DFT results

* tetragonal K2SF2Cl4 (I4/mmm, No. 139), using the K2SeF2Cl4 cell parameters: MN15-L calculated minimum direct energy gap 2.371 eV
* orthorhombic CdSiAsP (I212121, No. 24): r2SCAN calculated minimum direct energy gap 1.503 eV
* BaSrNb4O12 (P2/m), -2.4% biaxial strain in the (100) plane: AM05 calculated minimum direct energy gap 3.303 eV [expt.: unstrained Ba0.5Sr0.5Nb2O6 (alloy, P4bm): smallest direct gap = 4.4 eV (photoelectrolysis quantum efficiency)]
* GaAl3BP5 (R3m), -0.5% biaxial strain in the (10-10) plane: HSE06 calculated minimum direct energy gap 1.827 eV
* trigonal Li3LaAs2 (P-3m1, No. 164): GW (G0W0 from HSE06) calculated minimum direct energy gap 1.505 eV, median ħω of optical transitions 4.008 eV
* tetragonal MgCdPbHgSe4 (I-4, No. 82), under 3 GPa: r2SCAN calculated minimum direct energy gap 1.905 eV
* C28H32CdO9 (C2), at 1.5 GPa: LDA calculated minimum direct energy gap 2.727 eV
* monoclinic C6HI2N3O6 (C2, No. 5), under 1.5 GPa: HSE06+D3 calculated minimum direct energy gap 2.830 eV
* tetragonal PbSnO3 (I4/mcm, No. 140): r2SCAN calculated minimum direct energy gap 2.707 eV [expt.: PbSnO3 (Fd-3m): band gap = 2.8 eV (powder, UV-vis diffuse reflectance)]
* monoclinic ordered MgPb2I5.5Br0.5 (Pm, No. 6): vdW-DF-C09 calculated minimum direct energy gap 2.434 eV
* tetragonal Li2TlGaSe4 (I-42m, No. 121), shear strain of +4.5% between the [001] and [110] directions: SCAN calculated minimum direct energy gap 0.937 eV
* triclinic C10H12O8 (P-1, No. 2), under 6 GPa: BLYP+D3 calculated minimum direct energy gap 2.939 eV